Computed values

When InGa2Al2As4P [Cm] is calculated with WC, the calculated E_g is 0.75 eV.
When the GaP (110) surface (5.8 Å thick film) is calculated with GLLB-SC, the calculated E_g is 1.26 eV. As measured, bulk GaP (zincblende, F-43m) has a band gap of 2.25 eV (300 K).
When a sheet of Bi2InSbTe6 [Cm] (2 layers) is calculated with PBE+D3(BJ), the calculated E_g is 0.36 eV.
When the (11-20) surface of Mg3ZnO4 [P3m1] (6.6 Å film) is calculated with DFT (PBE), the calculated E_g is 2.34 eV.
When BaCaSn2O6 [Fm-3m] is calculated with vdW-DF2, the calculated E_g is 0.00 eV.
When the ferroelectric NaNO2 (110) surface (9.1 Å thick film) is calculated with HSE06@PBE, the calculated E_g is 4.47 eV. Experimentally, bulk NaNO2 (Imm2) has an optical gap of 3.14 eV (single crystal, 298 K, approximate, optical absorption edge).
We ran DFT (r2SCAN) on the MgAlB4 (100) surface [Immm] (7.6 Å thick film) and found that its calculated E_g is 0.00 eV. When bulk MgAlB4 (phase not stated) is measured, the band gap is 0 eV (a metal, no gap).
We ran DFT (PBE) on the LiAgCo2O4 (010) surface [C2/m] (7.1 Å thick film) and found that its calculated E_g is 0.00 eV.
We ran HSE03 on ilmenite CdSnO3 [R-3] and found that its calculated E_g is 2.47 eV. In experiments on it, the band gap is 3.07 eV (ilmenite).
We ran HSE06@PBE on the Zn2SSe (11-20) surface [R3m] (3.9 Å thick film) and found that its calculated E_g is 3.71 eV.
When Cs2PbSnCl6 [Fm-3m] is calculated with PBE0@PBE, the calculated E_g is 2.62 eV.
When CsKBr2 [P4/mmm] is calculated with HSE06@PBE, the calculated E_g is 4.89 eV.
We ran DFT (PBE) on the VReSi4 (100) surface [C2/m] (15.4 Å thick film) and found that its calculated E_g is 0.00 eV.
When AlAs is calculated with HSE06@PBE, the calculated E_g is 2.10 eV. In the lab, AlAs (F-43m) shows a band gap of 2.16 eV (approximate).
We ran DFT (PBE) on the (10-10) surface of 6H-ZnS [P63mc] (4.4 Å film) and found that its calculated E_g is 0.75 eV. In the lab, bulk ZnS (6H, P63mc) shows a band gap of 3.84 eV.
When t-HfO2 is calculated with DFT (PBE), the calculated E_g is 4.64 eV. As measured, HfO2 (P21/c) has a band gap of 5.9 eV.
We ran HSE06@PBE on a sheet of Mo4Te3SSe4 and found that its calculated E_g is 1.71 eV.
We ran HSE06@PBE on a free-standing 2D crystal of 4H-CdI2 (thickness of 3 layers) and found that its calculated E_g is 3.09 eV. When CdI2 (P63mc) is measured, the band gap is 3.2 eV (an indirect gap, at an unstated temperature, by optical absorption, on a single crystal).
We ran HSE06@PBE on BaCa2As2 [Cmc21] and found that its calculated E_g is 1.35 eV.
When the zincblende SnC (110) surface (3.6-Å-thick slab passivated with hydrogen) is calculated with PBE0@PBE, the calculated E_g is 4.57 eV.
When SiGeO4 [C222_1] is calculated with DFT (PBE), the calculated E_g is 4.42 eV.
We ran PBE+D3(BJ) on a free-standing 2D crystal of SnSSe [P3m1] (thickness of 2 layers) and found that its calculated E_g is 0.80 eV. In the lab, SnSSe (alloy, P-3m1) shows a band gap of 1.59 eV (nanostructure, diffuse reflectance).
When the AgCuS (010) surface [Cmcm] (6.7 Å thick film) is calculated with hybrid DFT (HSE06), the calculated E_g is 1.50 eV. As measured, bulk AgCuS (room-temperature orthorhombic (beta), Cmc21) has a band gap of 0.9 eV (optical diffuse reflectance).
When the (010) surface of MgCd2S3 [Imm2] (18.4 Å film) is calculated with HSE06@PBE, the calculated E_g is 2.83 eV.
We ran HSEsol on the SnSi2 (100) surface [I4_1/amd] (8.2-Å-thick slab passivated with hydrogen) and found that its calculated E_g is 1.32 eV.
We ran hybrid DFT (HSE06) on a free-standing 2D crystal of BN [P-6m2] (thickness of 2 layers) and found that its calculated E_g is 5.72 eV. When BN (P-6m2) is measured, the optical gap is 6.15 eV (nanostructure, 1 layer, 4 K, deep-UV reflectance contrast).
We ran hybrid DFT (HSE06) on the Ge5Si (100) surface [Imm2] (6.0-Å-thick slab passivated with hydrogen) and found that its calculated E_g is 2.19 eV.
We ran HSE06@PBE on the CaCd2Sb2 (10-11) surface [P-3m1] (7.1 Å thick film) and found that its calculated E_g is 1.40 eV.
When the MgZnO2 (001) surface [I4_1/amd] (6.4 Å thick film) is calculated with PBE0@PBE, the calculated E_g is 3.76 eV. As measured, MgZnO2 (alloy, P63mc) has a band gap of 4.5 eV (film).
When the Ca4PAsI2 (010) surface [C2/m] (6.5 Å thick film) is calculated with DFT (PBE), the calculated E_g is 0.71 eV.
We ran revPBE on AlBNP [P3m1] and found that its calculated E_g is 1.28 eV.
When the (110) surface of NbN [I41md] (17.5 Å film) is calculated with HSE06@PBE, the calculated E_g is 0.77 eV. When bulk NbN (phase not stated) is measured, the band gap is 0 eV (a metal, no gap).